compound & symmetry & theory & remark & result & measured \\
\hline
La5PtCu2 & I4/mcm & r2SCAN & - & electrons per atom (filled shells, La 5d) 2.3; band centre from the Fermi level (filled shells, La 5d) -1.57 eV; electrons per atom (filled shells, La 4f) 0.1; band centre from the Fermi level (filled shells, La 4f) -1.49 eV; electrons per atom (filled shells, Pt 5d) 8.9; band centre from the Fermi level (filled shells, Pt 5d) -3.46 eV & - \\
Ni$_{14}$PtZn & Amm2, No. 38 & r2SCAN & - & resistivity times mean free path along worst axis 8.86 ×10⁻¹⁶ Ω m²; spin polarisation of current 57 % & - \\
CrPO$_{4}$ & Pnma, No. 62 & r2SCAN+U & - & mean Bader basin volume (Cr) 7.9 Å³; mean Bader basin volume (P) 2.7 Å³; mean Bader basin volume (O) 13.4 Å³ & - \\
ScNbZn$_{17}$ & R3m, No. 160 & r2SCAN & - & nearest neighbours (Zn–Zn) 2.45 Å; nearest neighbours (Nb–Zn) 2.85 Å; nearest neighbours (Sc–Zn) 3.03 Å & - \\
BaAu2Ga3 & C2/m & r2SCAN & - & mean Bader charge (Ba) 1.29 e; mean Bader charge (Au) -1.07 e; mean Bader charge (Ga) 0.28 e & - \\
Cs$_{2}$NaGaCl$_{6}$ & P$\bar{3}$m1, No. 164 & r2SCAN+rVV10 & - & volume 28.2 Å³/atom & - \\
Y$_{8}$As$_{3}$Se$_{5}$ & R$\bar{3}$m, No. 166 & r2SCAN & - & resistivity times mean free path along worst axis 21.6 ×10⁻¹⁶ Ω m² & - \\
ZrTi$_{5}$Ni$_{6}$ & Cmmm, No. 65 & r2SCAN & - & nearest neighbours (Ti–Ni) 2.49 Å; nearest neighbours (Zr–Ni) 2.77 Å & - \\
NiPdZn$_{2}$ & P4/mmm, No. 123 & r2SCAN & metallic, and in good metals electrons carry most of the heat & bulk over shear modulus 2.80; longitudinal sound speed 5.03 km/s; transverse sound speed 2.48 km/s; mean sound speed 2.78 km/s; Debye temperature 354 K; minimum lattice thermal conductivity 1.0 W/(m K) & - \\
Y$_{6}$PdP$_{2}$Se$_{3}$ & C2/m, No. 12 & r2SCAN & - & volume 23.7 Å³/atom & - \\
SrPtZn$_{2}$ & R3m, No. 160 & r2SCAN & - & computed band gap with spin-orbit coupling 0.00 eV & - \\
Ba$_{3}$Ir$_{2}$Ga$_{3}$ & Cmcm, No. 63 & r2SCAN & - & elastic constant (C44) 20.6 GPa; elastic constant (C55) 15.9 GPa; elastic constant (C66) 9.6 GPa & - \\
Ba3Pt4Zn2In2 & P-3m1 & r2SCAN & - & permittivity at 633 nm (ε1) -4.7; permittivity at 633 nm (ε2) 18 & - \\
FePd5Pt6 & Immm & r2SCAN & - & site moments (Fe) 3.57 μB & - \\
C$_{20}$H$_{32}$MnN$_{6}$O$_{12}$ & P$\bar{1}$, No. 2 & r2SCAN+rVV10 & - & effective density of valence states at 300 K 7e+20 per cm³; distance to the next valence band of its spin 0.27 eV; distance to the valence top of the other spin 1.78 eV & - \\
La2GeI2 & R-3m & r2SCAN+rVV10 & - & bulk modulus 24 GPa & - \\
CuInO2 & I-42d & r2SCAN & - & volume 13.8 Å³/atom & CuInO2 (R-3m): volume = 13.60 Å³/atom (diffraction) \\
KMnCrF6 & P-31c & HSE06 & - & computed band gap 5.10 eV & - \\
Na$_{4}$CmO$_{4}$ & C2/m, No. 12 & r2SCAN shifted to the HSE06 gap & - & computed onset above band gap 0.08 eV; onset of direct absorption at 10 per μm 3.24 eV; direct absorption at 589 nm 5.8 per μm; efficiency of an ideal solar cell 0.5 μm thick by direct absorption 20.7 % & - \\
Y$_{3}$MoC$_{3}$ & Cmcm, No. 63 & r2SCAN & - & plasma frequency 2.00 eV; rms Fermi velocity 2.78 ×10⁵ m/s; resistivity times mean free path 37.2 ×10⁻¹⁶ Ω m²; lowest plasma frequency 1.12 eV; highest plasma frequency 2.96 eV; resistivity times mean free path along best axis 18.4 ×10⁻¹⁶ Ω m² & - \\
Cr$_{4}$V$_{2}$O$_{9}$ & P$\bar{3}$c1, No. 165 & r2SCAN+U & - & elastic constant (C11) 357 GPa; elastic constant (C12) 161 GPa; elastic constant (C13) 172 GPa; elastic constant (C33) 352 GPa; elastic constant (C44) 92.8 GPa; elastic constant (C14) -8.1 GPa & - \\
C$_{18}$H$_{16}$Cl$_{2}$ & P$\bar{1}$, No. 2 & r2SCAN+rVV10 & - & hole mass (along a) 5.3 m_e; hole mass (at 9° from b) 12 m_e; hole mass (at 5° from the normal to the ab plane) 28 m_e & - \\
C$_{13}$H$_{10}$O$_{3}$ & P$\bar{1}$, No. 2 & r2SCAN+rVV10 shifted to the HSE06 gap & - & onset of direct absorption at 1 per μm 3.74 eV; computed onset above band gap 0.00 eV; onset of direct absorption at 10 per μm 3.77 eV; direct absorption at 589 nm 0.00 per μm; efficiency of an ideal solar cell 0.5 μm thick by direct absorption 0.4 % & - \\
PbTeF$_{6}$ & P2$_{1}$/c, No. 14 & r2SCAN & - & distance to the next valence band 0.00 eV & - \\
pyrite-type NiS2 & Pa-3 & r2SCAN & - & mean spins with what they induce (Ni) 1.72 μB & - \\
CsEuVS$_{4}$ & P2$_{1}$/m, No. 11 & r2SCAN+rVV10 & - & quadrupole coupling size (Eu) 183 MHz; highest NQR line (Eu) 50.7 MHz; field gradient Vzz (V) -2.09 ×10²¹ V/m²; field gradient's asymmetry (V) 0.58; quadrupole coupling size (V) 2.63 MHz; highest NQR line (V) 0.544 MHz & - \\
Co$_{6}$Ga$_{5}$Al & Cmmm, No. 65 & r2SCAN & - & log moment slope with log volume 2.86; hydrostatic bulk modulus 183 GPa & - \\
C$_{13}$H$_{12}$MnN$_{8}$ & P$\bar{1}$, No. 2 & r2SCAN+rVV10 & - & elastic constant (C11) 16.3 GPa; elastic constant (C12) 9.2 GPa; elastic constant (C13) 11.6 GPa; elastic constant (C22) 23.5 GPa; elastic constant (C23) 12.8 GPa; elastic constant (C33) 22.5 GPa & - \\
CuFe$_{2}$O$_{4}$ & P4$_{1}$22, No. 91 & r2SCAN+U & - & volume 10.6 Å³/atom & - \\
Li$_{4}$Sr$_{3}$Sb$_{4}$ & Immm, No. 71 & r2SCAN+rVV10 & - & computed band gap 0.00 eV & - \\
Y2CTe & R-3m & r2SCAN & - & mean Bader charge (Y) 1.82 e; mean Bader charge (C) -2.31 e; mean Bader charge (Te) -1.33 e & - \\
Y$_{6}$MgSi$_{2}$S$_{14}$ & P3, No. 143 & r2SCAN shifted to the HSE06 gap & - & onset of direct absorption at 1 per μm 3.48 eV; computed onset above band gap 0.39 eV; onset of direct absorption at 10 per μm 3.81 eV; direct absorption at 589 nm 0.00 per μm; efficiency of an ideal solar cell 0.5 μm thick by direct absorption 1.6 % & - \\